Simulation summary

| Crystal | Space group | Case | Functional | Remark | Result | observed |
|---|---|---|---|---|---|---|
| YAl3O6 | R-3 | - | LAK | - | hole mass (harmonic mean over directions) 1.419 m_e | - |
| Sc2InSe | R-3m | - | PET-OMat-S (machine-learned potential) | - | elastic constant C44 48.72 GPa; Poisson's ratio (Hill average) 0.313; longitudinal speed of sound in a polycrystal 4.532 km/s; transverse speed of sound in a polycrystal 2.365 km/s; elastic Debye temperature 278.4 K | - |
| Li2SnO3 | Cmc21 | - | rigid-ion Morse (force field) | - | lowest optical phonon at the zone centre (negative if imaginary) 46.58 cm⁻¹ | - |
| IrNiSi4 | R-3m | - | DFT-LDA | - | volume 14.0 Å³ per atom | - |
| CoPt2Pd2 | I4/mmm | - | GGA-PBEsol | - | calculated band gap 0.00 eV | - |
| Ba2Se3 | P-1 | - | RPA@r2SCAN | doubtful: it includes the strain energy of another functional's geometry | formation energy -1.84 eV per atom | - |
| In2MoO6 | I-42m | - | MACE-MPA-0 (machine-learned potential) | - | volume 13.6 Å³ per atom | - |
| La4RhAg3 | Pmm2 | -1.5% equibiaxial strain in (100) | r2SCAN+D3(BJ) | - | density of states within about 0.2 eV of the Fermi level 0.832 states/eV per atom; energy relative to the unstrained cell 2.905 meV/atom; mean in-plane stress, positive in tension -1.111 GPa | - |
| MgZn4O5 | Immm | - | rigid-ion Morse (force field) | - | bulk modulus 186 GPa | - |
| Am4AsP3 | Pm-3m | - | r2SCAN meta-GGA | - | magnetic moment 3.00 μB per atom | - |
| W2CoPt2Si4 | P3m1 | - | r2SCAN meta-GGA | - | density 10.89 g/cm³; mean distance to the nearest neighbour 2.406 Å; lattice constant a 3.830 Å; lattice constant c 11.15 Å; mean distance from the Pt site to its first shell of neighbours 2.584 Å | - |
| Ba3FeSn2O9 | P-3m1 | under 2.5 GPa pressure | sX-LDA | - | largest spin moment on one atom 4.456 μB | - |
| n-butane (C4H10) | - | - | rVV10 | doubtful | hole mass (harmonic mean over directions) 3.534 m_e | - |
| Ti4V5 | I4/mmm | - | GGA-PBEsol | - | formation energy 0.08 eV per atom | - |
| BaSr2CaSn2Ti2O12 | R3m | - | r2SCAN+rVV10 | doubtful: it includes the strain energy of another functional's geometry | formation energy -3.03 eV per atom | - |
| W2Pb2S5Se3 | P3m1 | under 2 GPa pressure | rev-vdW-DF2 | doubtful: this method may have relaxed the cell to another structure than the given one | volume 20.7 Å³ per atom | - |
| MnSe | P63/mmc | - | revTPSS | - | volume 18.8 Å³ per atom | MnSe (P63mc): volume 24.70 Å³/atom (diffraction) |
| Ti2Nb2IrCu | P4/mmm | - | r2SCAN+SOC | - | calculated band gap 0.00 eV | - |
| Fe3Ir | P4/mmm | +3.6% equibiaxial strain in (001) | PBEsol+SOC | - | magnetic moment 2.15 μB per atom | - |
| Hf6CoSe2 | P-62m | uniaxial strain ∥ [1-100]: +2.4%, transverse dimensions constant | r2SCAN meta-GGA | - | mean distance to the nearest neighbour 2.711 Å; shortest distance from Co to its first shell of neighbours 2.523 Å; longest distance from Co to its first shell of neighbours 2.538 Å | - |
| V3Cr4 | R-3 | uniaxial strain ∥ [0001]: +1%, transverse dimensions constant | r2SCAN meta-GGA | - | mean distance to the nearest neighbour 2.482 Å; shortest distance from Cr to its first shell of neighbours 2.477 Å; longest distance from Cr to its first shell of neighbours 2.528 Å | - |
| MnP-type MoAs | - | +2% equibiaxial strain in (001) | CHGNet 0.3.0 (machine-learned potential) | - | volume 16.8 Å³ per atom | - |
| Pb3ZrTi2O9 | Pm | - | r2SCAN meta-GGA | - | shortest distance from Zr to its first shell of neighbours 1.966 Å; longest distance from Zr to its first shell of neighbours 2.412 Å | - |
| ScTi2Cr3 | P4/mmm | +2.4% equibiaxial strain in (001) | GGA-PBEsol | doubtful | density of states within about 0.4 eV of the Fermi level 1.260 states/eV per atom; largest spin moment on one atom 2.559 μB; energy relative to the unstrained cell 10.63 meV/atom; mean in-plane stress, positive in tension 4.978 GPa | - |
| PbBi2O6 | P-31m | under 7.5 GPa pressure | DFT-LDA | - | calculated band gap 0.17 eV | PbBi2O6 (PbSb2O6 type, P-31m) at ambient pressure: optical gap 1.92 eV (diffuse reflectance) |
| EuCa2Sn4 | Immm | - | WC | - | density of states within about 0.2 eV of the Fermi level 0.644 states/eV per atom; spin polarisation near the Fermi level 30.27 %; largest spin moment on one atom 6.796 μB | - |
| La3TiAl2O9 | P-3m1 | +3% biaxial strain in the (11-20) plane | GGA-PBEsol | - | volume 11.5 Å³ per atom | - |
| NbVRu4Zn2 | P4/mmm | +1% uniaxial strain along [110] | PET-OMAD-S (machine-learned potential) | - | energy relative to the unstrained cell 1.248 meV/atom; uniaxial stress, positive in tension 2.956 GPa | - |
| Ba2ZnO3 | P-3m1 | - | rigid-ion Morse (force field) | doubtful: it relaxed to a cell whose proportions differ from the given one's by over 8%; without LO-TO splitting | highest zone-center phonon 521 cm⁻¹ | - |
| CaPbSeO6 | P312 | - | GGA-PBEsol | - | static dielectric constant 13.1 | - |
| MnRh2WO8 | Cmmm | -3.6% biaxial strain in the (100) plane | revTPSS | - | magnetic moment 0.25 μB per atom | - |
| NiPS3 | C2/m | - | HSEsol | - | calculated band gap 2.67 eV | optical gap 1.8 eV (roughly, the onset of absorption above weak d–d peaks, between 10 and 400 K, by spectroscopic ellipsometry, on a single crystal) |